[DFT-HSE06] In₄NP₃ (P3m1), (11-20) surface, 8.0 Å slab: computed band gap = 1.57 eV
[DFT-HSE06] Sr2YCu3O6 (P4/mmm), (101) surface, 3.6 Å film: computed band gap = 0.00 eV
[HSEsol] ordered In₀.₈Ga₀.₂As (I-4), (100) surface, 9.5 Å slab: computed band gap = 1.25 eV; vs experiment: In0.8Ga0.2As (alloy, zinc blende, F-43m): band gap 0.52 eV (film, 300 K, photoluminescence)
[HSEsol+SOC] Sc₃BC₃, (110)-oriented slab, around 12 Å in thickness, indices relative to the ordered structure's axes, outermost Sc exchanged for Hf: computed band gap = 0.00 eV